Within WC, TiCu2Al [Fm-3m] is found to have a calculated energy band gap of 0.00 eV.
BeS2Zn [P-4m2, No. 115] was studied in LDA, where its conduction-band effective mass equals 0.39 m_e.
Within PBEsol, HfN2Ta [P-6m2, No. 187] (remark: without LO-TO splitting) is found to have a highest-frequency Γ mode without LO–TO splitting of 659 cm^-1.
ordered Mg0.25Zn0.75S [P-43m, No. 215] was studied in PBEsol, where its theoretical density equals 3.615 g/cm^3, its average nearest-neighbor distance equals 2.341 Å, its lattice parameter a equals 5.431 Å, its average distance from Zn to its 4 nearest neighbors equals 2.331 Å and its average distance from Mg to its 4 nearest neighbors equals 2.417 Å.
Within PBEsol, N2VW [P-6m2, No. 187] is found to have an elastic stiffness constant C13 of 190.8 GPa, an elastic stiffness constant C33 of 852.9 GPa, an elastic stiffness constant C44 of 204.8 GPa, a direction-averaged Drude plasma frequency of 5.422 eV, an ab-plane unscreened plasma frequency of 5.250 eV and a Drude ħω_p (c-axis component) of 5.751 eV.
Within PBE+rVV10L, sudburyite (palladium antimonide) [P63/mmc, No. 194] is found to have a D(E) averaged from about 0.2 eV below to about 0.2 eV above E_F of 0.450 states/eV per atom and an average v_F of 8.214 10⁵ m/s.
Within PBEsol, ordered CdS0.5Te0.5 [P-4m2, No. 115] ((001) plane strained biaxially by +1.5%) is found to have a lattice parameter a of 4.435 Å, a lattice parameter c of 6.006 Å, a theoretical density of 5.404 g/cm^3, an average nearest-neighbor distance of 2.630 Å, a distance from sulfur to the closest atom in its first coordination shell of 2.578 Å and a longest S bond length in the first coordination shell of 2.578 Å.
rosiaite-type strontium metaantimonate was studied in PBE+D3(BJ), where its reciprocal of the direction-averaged inverse hole effective mass equals 3.668 m_e.
Within EAM (force field), WMo3 [P2/m] (remark: without LO-TO splitting) is found to have a highest-frequency Γ mode without LO–TO splitting of 279 cm^-1.
Sr2ZnN2 [I4/mmm] (at 5 GPa) was studied in LDA, where its calculated energy band gap equals 0.69 eV.
CsCl-type MgY was studied in PBEsol, where its volume per atom equals 26.5 Å3/atom. As measured, it has a volume of 27.20 Å³/atom (diffraction).
Al3PSb2 [I-4m2] (+3.38% shear strain between [001] and [100]) was studied in PET-MAD-S 1.6+D3(BJ) (machine-learned potential), where its strain-induced change in total energy equals 4.168 meV/atom and its shear stress component equals 1.522 GPa.
lead(II) fluoride (PbF2) [Fm-3m, No. 225] was studied in GW (G0W0@PBE), where its calculated minimum direct energy gap equals 6.555 eV. Measurements on PbF2 (Fm-3m) find a band gap of 5.0 eV (cubic).
Within LDA, NaCl-type silver(I) chloride is found to have a bulk modulus B of 70 GPa. In experiments on it, the bulk modulus is 44.2 GPa (single crystal, 298 K, from single-crystal elastic constants).
CNNb2Zr2 [P4mm, No. 99] was studied in PBEsol, where its D(E) averaged from about 0.2 eV below to about 0.2 eV above E_F equals 0.679 states/eV per atom, its arithmetic mean of the Voigt and Reuss shear moduli equals 84.92 GPa, its E_Hill equals 222.5 GPa, its elastic stiffness constant C11 equals 335.1 GPa, its elastic stiffness constant C12 equals 157.5 GPa and its elastic stiffness constant C13 equals 120.0 GPa.
ordered In0.5Al0.5P [P3m1, No. 156] ((0001) plane strained biaxially by -1.6%) was studied in GW (G0W0@PBE), where its calculated energy band gap equals 1.96 eV. In experiments on In0.5Al0.5P (alloy, F-43m), the smallest direct gap is 2.69 eV (film, 5 K).
TiWRuC [P-6m2] was studied in PET-OMAD-S (machine-learned potential), where its bulk modulus B equals 262 GPa.
Within r2SCAN, LaTe [P63/mmc] is found to have a D(E) averaged from about 0.2 eV below to about 0.2 eV above E_F of 0.697 states/eV per atom.
C2SiTa [P3m1, No. 156] was studied in LDA, where its volume per atom equals 11.9 Å3/atom.
Within HSE06@PBE, magnesium germanium nitride (MgGeN2) [R-3m, No. 166] is found to have a calculated energy band gap of 3.61 eV. In experiments on MgGeN2 (Pna21), the band gap is 4.28 eV (film, optical transmittance).
Within LDA, cubic boron arsenide is found to have a volume per atom of 13.4 Å3/atom. Experiment gives it a volume of 13.63 Å³/atom (diffraction).
Within LAK, TlBiTe2 [R-3m] (remark: doubtful: it includes the strain energy of another functional's geometry) is found to have an E_f of -0.24 eV atom⁻¹.
Within PBEsol, Ruddlesden-Popper barium orthostannate [I4/mmm, No. 139] (external pressure of 3 GPa) is found to have a (V − V_0)/V_0 of -2.525 %.
LaPb3 [Pm-3m, No. 221] was studied in PBEsol, where its Poisson's ratio (Voigt–Reuss–Hill average) equals 0.311, its polycrystalline longitudinal sound velocity equals 2.831 km/s, its transverse elastic wave velocity in the polycrystal equals 1.482 km/s and its Debye temperature derived from elastic moduli equals 160.6 K.